DFT results

NaYMn₂O₆ (R32, no. 155)
functional: HSE06
calculated minimum direct energy gap: 2.61 eV

CaU₃N₆ (P-3m1, no. 164)
functional: r2SCAN
remark: the magnetic order is undecided
total magnetic moment per atom: 0.20 Bohr magnetons per atom

FeTa2O6 (R3)
functional: PBE
total magnetic moment per atom: 0.00 Bohr magnetons per atom

IrSCl (P6₃mc, no. 186)
functional: r2SCAN+rVV10
total magnetic moment per atom: 0.00 Bohr magnetons per atom

Sr₂MnPdO₅ (P4/mmm, no. 123)
functional: r2SCAN
total magnetic moment per atom: 0.00 Bohr magnetons per atom

YCo2Si2 (I4/mmm)
functional: r2SCAN
cell volume per atom: 14.4 Å^3/atom

Ca₅Mo₂As₄S₂ (C2/m, no. 12)
functional: r2SCAN
cell volume per atom: 24.4 Å^3/atom

MnNiAs (P6₃mc, no. 186)
functional: r2SCAN
crystallographic density D_x: 7.23 g cm⁻³
decomposition energy ΔE_d (compound minus competing phases): 30 meV atom⁻¹
DOS at E_F: 0.24 per eV per atom

LuMoCS (Pmmn)
functional: PBE
modulus of rigidity (G): 89 GPa
Young's modulus of elasticity: 222 GPa

Ni3TaSe4 (P-43m)
functional: r2SCAN+rVV10
total magnetic moment per atom: 0.38 Bohr magnetons per atom

ordered Sr₁.₅Ca₀.₅Sn (P4₂/mcm, no. 132)
functional: HSE06
calculated bandgap energy: 0.86 eV

Rb3Mn6As5 (P4mm)
functional: r2SCAN+rVV10
crystallographic density D_x: 4.82 g cm⁻³
cohesion energy: 3.32 eV atom⁻¹
DOS at E_F: 0.35 per eV per atom

Ca₂CoRuO₆ (P2₁/c, no. 14)
functional: r2SCAN
crystallographic density D_x: 5.21 g cm⁻³
decomposition energy ΔE_d (compound minus competing phases): 17 meV atom⁻¹
cohesion energy: 5.32 eV atom⁻¹

PtSnSb₂ (Immm, no. 71)
functional: PBE
formation enthalpy: -0.31 eV atom⁻¹

RhPt₂ (Pnma, no. 62)
functional: PBE
crystallographic density D_x: 18.05 g cm⁻³
decomposition energy ΔE_d (compound minus competing phases): 9 meV atom⁻¹
cohesion energy: 5.60 eV atom⁻¹
DOS at E_F: 2.06 per eV per atom

Nb₃Tl (Pm-3n, no. 223)
functional: r2SCAN
cell volume per atom: 18.9 Å^3/atom
experimental value: volume 18.58 Å³/atom (diffraction)